DFT results

With HSE06@PBE, we obtain for SiGe<sub>5</sub>N<sub>8</sub> [Pm] ((001) biaxial strain, ε<sub>∥</sub> = +1.6%, ε<sub>⊥</sub> = 0) a calculated VBM–CBM gap of 3.64 eV.

Calculations on NbSi<sub>7</sub>C<sub>8</sub> [P3m1] (+1.5% (0001) biaxial strain) with GFN1-xTB (tight binding) yield a calculated VBM–CBM gap of 0.00 eV.

With HSE06@PBE, we obtain for cubic PbZrO<sub>3</sub> [Pm-3m] a calculated VBM–CBM gap of 3.50 eV.

With WC, we obtain for B20 FeSi a calculated VBM–CBM gap of 0.15 eV. Experimentally, it has a band gap of 0.06 eV (electrical transport).